Calculated properties

compound, symmetry, system, method, result, experiment
fcc indium metal, -, -, DFT-PBEsol, crystallographic density Dx 7.499 g/cm3; average nearest-neighbor distance ⟨dNN⟩ 3.301 Å; a 4.668 Å; average of the 12 shortest interatomic distances from the In site 3.301 Å, "In (A6, I4/mmm): density 7.31 g/cm³ (298 K)"
In3Ga3AlP7, R3m, -, DFT-PBE, crystallographic density Dx 4.078 g/cm3; average nearest-neighbor distance ⟨dNN⟩ 2.421 Å; a 4.029 Å; lattice parameter c 69.30 Å; average of the 4 shortest interatomic distances from the P site 2.471 Å, -
ZnInH3, Pm-3m, -, DFT-PBE, crystallographic density Dx 5.264 g/cm3; average nearest-neighbor distance ⟨dNN⟩ 2.093 Å; a 3.866 Å; average of the 12 shortest interatomic distances from the In site 2.734 Å, -
Co6Ag, P-3m1, -, DFT-PBEsol, crystallographic density Dx 9.658 g/cm3; average nearest-neighbor distance ⟨dNN⟩ 2.423 Å; a 2.529 Å; lattice parameter c 28.64 Å; average of the 12 shortest interatomic distances from the Ag site 2.642 Å, -
WNb3TaC5, R3m, -, DFT-PBEsol, crystallographic density Dx 10.79 g/cm3; average nearest-neighbor distance ⟨dNN⟩ 2.203 Å; a 3.129 Å; lattice parameter c 38.32 Å; average of the 6 shortest interatomic distances from the Ta site 2.213 Å, -
GeSiSb2O, Cc, -, DFT-PBEsol, crystallographic density Dx 5.041 g/cm3; average nearest-neighbor distance ⟨dNN⟩ 2.082 Å; a 11.30 Å; b-axis lattice constant 6.519 Å; lattice parameter c 6.441 Å; angle β between the conventional lattice vectors a and c 90.77 deg, -
Laves phase Bi2Rb, -, (001) plane strained biaxially by +2%, DFT-PBE, crystallographic density Dx 7.204 g/cm3; average nearest-neighbor distance ⟨dNN⟩ 3.601 Å; shortest Rb–X distance (X in the first shell) 3.955 Å; largest Rb–ligand distance in the first coordination shell 4.226 Å; εzz (z normal to the (001) plane) -2.659 %, -
In2GaAlO4, P-3m1, -, DFT-PBEsol, crystallographic density Dx 6.653 g/cm3; average nearest-neighbor distance ⟨dNN⟩ 2.038 Å; a 2.945 Å; lattice parameter c 12.97 Å; average of the 2 shortest interatomic distances from the In site 2.251 Å, -
AgCo, P-6m2, -, DFT-PBE, crystallographic density Dx 9.486 g/cm3; average nearest-neighbor distance ⟨dNN⟩ 2.709 Å; a 2.709 Å; lattice parameter c 4.594 Å; average of the 12 shortest interatomic distances from the Ag site 2.744 Å, -
NbHfN2, P-6m2, -, DFT-PBE, crystallographic density Dx 11.07 g/cm3; average nearest-neighbor distance ⟨dNN⟩ 2.233 Å; a 3.053 Å; lattice parameter c 5.566 Å; average of the 6 shortest interatomic distances from the Nb site 2.221 Å, -
Y2TaNbO8, Pnc2, -, DFT-PBEsol, crystallographic density Dx 6.344 g/cm3; average nearest-neighbor distance ⟨dNN⟩ 1.980 Å; a 5.164 Å; b-axis lattice constant 4.582 Å; lattice parameter c 12.82 Å; average of the 6 shortest interatomic distances from the Y site 2.241 Å, -
ZnHfO3, R3c, -, DFT-PBEsol, crystallographic density Dx 8.442 g/cm3; average nearest-neighbor distance ⟨dNN⟩ 2.000 Å; a 5.274 Å; lattice parameter c 14.30 Å; average of the 6 shortest interatomic distances from the Hf site 2.085 Å, -
Ga2InBSb4, Pmm2, -, DFT-PBEsol, crystallographic density Dx 5.791 g/cm3; average nearest-neighbor distance ⟨dNN⟩ 2.557 Å; a 4.193 Å; b-axis lattice constant 4.203 Å; lattice parameter c 12.24 Å; average of the 4 shortest interatomic distances from the B site 2.414 Å, -
Sc2MgCdIn2O8, Pm, -, DFT-PBEsol, crystallographic density Dx 5.278 g/cm3; average nearest-neighbor distance ⟨dNN⟩ 2.056 Å; a 6.062 Å; b-axis lattice constant 3.426 Å; lattice parameter c 9.076 Å; angle β between the conventional lattice vectors a and c 102.8 deg, -
SnAgSc2, F-43m, -, DFT-PBE, crystallographic density Dx 5.997 g/cm3; average nearest-neighbor distance ⟨dNN⟩ 3.053 Å; a 7.051 Å; average of the 8 shortest interatomic distances from the Sc site 3.053 Å, -
Cu2MgSiS4, P-3m1, -, DFT-PBE, crystallographic density Dx 3.307 g/cm3; average nearest-neighbor distance ⟨dNN⟩ 2.208 Å; a 3.582 Å; lattice parameter c 13.90 Å; d_avg (S site to first-shell neighbours) 2.302 Å, "Cu2MgSiS4 (phase not stated): density 3.392 g/cm³ (X-ray density, orthorhombic)"
silver antimony disulfide, R-3m, -, DFT-PBE, crystallographic density Dx 5.665 g/cm3; average nearest-neighbor distance ⟨dNN⟩ 2.780 Å; a 3.965 Å; lattice parameter c 18.97 Å; average of the 4 shortest interatomic distances from the Ag site 2.778 Å, "AgSbS2 (miargyrite, C2/c): density 5.19 g/cm³"
Co6TiZnC2, P4/mmm, -, DFT-PBEsol, crystallographic density Dx 8.022 g/cm3; average nearest-neighbor distance ⟨dNN⟩ 1.998 Å; a 3.703 Å; lattice parameter c 7.411 Å; average of the 12 shortest interatomic distances from the Zn site 2.645 Å, -
Pb2SSe, P3m1, -, DFT-PBEsol, crystallographic density Dx 6.568 g/cm3; average nearest-neighbor distance ⟨dNN⟩ 2.913 Å; a 5.045 Å; lattice parameter c 6.026 Å; average of the 4 shortest interatomic distances from the Pb site 2.923 Å, -
Al2Cs2Br3F3, R3m, -, DFT (LDA), crystallographic density Dx 4.184 g/cm3; average nearest-neighbor distance ⟨dNN⟩ 2.419 Å; a 7.166 Å; lattice parameter c 16.50 Å; average of the 3 shortest interatomic distances from the Al site 2.249 Å, -
NbSnSr2O6, P4/mmm, -, DFT-PBE, crystallographic density Dx 5.771 g/cm3; average nearest-neighbor distance ⟨dNN⟩ 2.207 Å; a 4.106 Å; lattice parameter c 8.242 Å; average of the 6 shortest interatomic distances from the Sn site 2.076 Å, -
Co3Hf3GeSi2, P-6, -, DFT (LDA), crystallographic density Dx 11.16 g/cm3; average nearest-neighbor distance ⟨dNN⟩ 2.472 Å; a 6.197 Å; lattice parameter c 3.763 Å; average of the 15 shortest interatomic distances from the Hf site 2.898 Å, -
NbBiSe4, P-4m2, -, DFT-PBEsol, crystallographic density Dx 6.934 g/cm3; average nearest-neighbor distance ⟨dNN⟩ 2.715 Å; a 4.579 Å; lattice parameter c 7.056 Å; average of the 4 shortest interatomic distances from the Bi site 2.857 Å, -
Ta2ScLaO8, P2, -, DFT-PBE, crystallographic density Dx 7.097 g/cm3; average nearest-neighbor distance ⟨dNN⟩ 1.992 Å; a 5.122 Å; b-axis lattice constant 5.800 Å; lattice parameter c 5.320 Å; angle β between the conventional lattice vectors a and c 94.03 deg, -
zirconium(IV) silicate, P2, -, DFT-PBEsol, crystallographic density Dx 3.238 g/cm3; average nearest-neighbor distance ⟨dNN⟩ 1.717 Å; a 5.881 Å; b-axis lattice constant 5.593 Å; lattice parameter c 8.730 Å; angle β between the conventional lattice vectors a and c 100.9 deg, "ZrSiO4 (zircon, I41/amd): density 4.65 g/cm³"
cubic strontium zirconium trioxide, -, -, DFT-PBEsol, crystallographic density Dx 5.333 g/cm3; average nearest-neighbor distance ⟨dNN⟩ 2.238 Å; a 4.134 Å; average of the 12 shortest interatomic distances from the Sr site 2.923 Å, "density 5.48 g/cm³ (cubic, theoretical (X-ray) density), a = 4.154 Å (cubic perovskite)"
ZrPt2SeTe5, P3m1, -, PBE+D3(BJ), crystallographic density Dx 8.756 g/cm3; average nearest-neighbor distance ⟨dNN⟩ 2.718 Å; a 3.975 Å; lattice parameter c 16.61 Å; average of the 6 shortest interatomic distances from the Zr site 2.827 Å, -
Rb2PtC2, P-3m1, -, DFT-r2SCAN, crystallographic density Dx 4.920 g/cm3; average nearest-neighbor distance ⟨dNN⟩ 2.165 Å; a 5.405 Å; lattice parameter c 5.203 Å; average of the 9 shortest interatomic distances from the Rb site 3.399 Å, "a = 5.369, c = 5.224 Å (diffraction)"
zinc-blende ZnSe, -, (001) plane strained biaxially by -3%, DFT-PBEsol, crystallographic density Dx 5.515 g/cm3; average nearest-neighbor distance ⟨dNN⟩ 2.419 Å; shortest Zn–X distance (X in the first shell) 2.419 Å; largest Zn–ligand distance in the first coordination shell 2.419 Å; εzz (z normal to the (001) plane) 3.542 %, unstrained ZnSe (F-43m): density 5.27 g/cm³ (300 K)
Sn2ZrPb3O9, Amm2, -, DFT-PBEsol, crystallographic density Dx 8.630 g/cm3; average nearest-neighbor distance ⟨dNN⟩ 2.105 Å; a 4.108 Å; b-axis lattice constant 17.41 Å; lattice parameter c 5.889 Å; d_avg (Sn site to first-shell neighbours) 2.061 Å, -
Al2GaInO6, R3, "R3 chemical order, 62% hetero-pairs", DFT-r2SCAN, crystallographic density Dx 5.702 g/cm3; average nearest-neighbor distance ⟨dNN⟩ 1.911 Å; a 5.007 Å; lattice parameter c 26.92 Å, -
BAlAsSb, R3m, -, DFT-PBE, crystallographic density Dx 4.514 g/cm3; average nearest-neighbor distance ⟨dNN⟩ 2.344 Å; a 3.875 Å; lattice parameter c 19.90 Å; average of the 4 shortest interatomic distances from the B site 2.312 Å, -